First-principles data

Q: What does rVV10 give for Nb1 Sn1 [I4/mmm, tetragonal]?
A: The energy of formation is 0.00 eV per atom.

Q: What does MACE-MPA-0 (machine-learned potential) give for cubic rubidium cadmium trichloride?
A: The volume is 29.7 Å³ per atom.
In the lab, RbCdCl3 (Pnma) shows a volume of 26.90 Å³/atom (diffraction).

Q: What does MACE-MPA-0 (machine-learned potential) give for Ni7 Rh3 [C2/m, monoclinic] (+2% equibiaxial strain in (100))?
A: The energy relative to the unstrained cell is 11.32 meV/atom and the mean in-plane stress, positive in tension is 7.312 GPa.

Q: What does rVV10 give for Sn3MgO4 [Amm2]?
A: The mean electron mass is 0.34 electron masses.

Task: estimate the r2SCAN result for Cs4IrS4 [C2/m] (+3% uniaxial strain along [100]) (remark: not the ground state).
Answer: largest spin moment on one atom 1.382 μB, energy relative to the unstrained cell 1.418 meV/atom and uniaxial stress, positive in tension 0.419 GPa

Task: estimate the WC result for Cd1 Pb1 Rb2 Te4 [I$\bar{4}$2m, tetragonal] (remark: doubtful: it includes the strain energy of another functional's geometry).
Answer: energy of formation -0.54 eV per atom

Q: What does HSE06+D3(BJ) give for C$_{5}$H$_{6}$IN$_{3}$O$_{2}$ [P2$_{1}$2$_{1}$2$_{1}$, orthorhombic] (under an applied pressure of 0.5 GPa)?
A: The mean electron mass is 5.65 electron masses.

Task: estimate the LDA result for Al1 Zn2 [C2/c, monoclinic].
Answer: density of states within about 0.2 eV of the Fermi level 0.294 states/eV per atom